DFT results

* As₄Mn₃W₂ in No. 194: DFT (PBE) maximum spin magnetic moment on a single atom 3.150 μ_B
* CuRh2O4 in Fd-3m: PW91+U maximum spin magnetic moment on a single atom 0.203 μ_B; vs observed: CuRh2O4 (tetragonally distorted spinel, I41/amd): ordered moment 0.56 μB (powder, for Cu, 4 K, neutron scattering)
* CsI₃Mn in No. 194: DFT (PBEsol) maximum spin magnetic moment on a single atom 4.316 μ_B; vs observed: ordered moment 3.7 μB (for Mn, at a low temperature, by neutron scattering)
* CsF₆HgMnRb in No. 129: PBE+U maximum spin magnetic moment on a single atom 4.675 μ_B
* LiO₄ScV in No. 74: PBE+U maximum spin magnetic moment on a single atom 0.980 μ_B
* FeO₄S in No. 63, on the lattice of FeSeO4: DFT (PBEsol) maximum spin magnetic moment on a single atom 2.639 μ_B; vs observed: unstrained FeO4S (CrVO4 type, Cmcm): ordered moment 4.1 μB (for Fe)
* AlBi₂FeO₆ in No. 146, +1.2% uniaxial strain along [1-100]: DFT (PBE) (remark: not the ground state) maximum spin magnetic moment on a single atom 3.929 μ_B, strain-induced change in total energy 0.419 meV atom⁻¹, uniaxial stress (tension positive) 1.009 GPa
* MoSe₆TaZr, ultrathin sheet: DFT-LDA maximum spin magnetic moment on a single atom 0.005 μ_B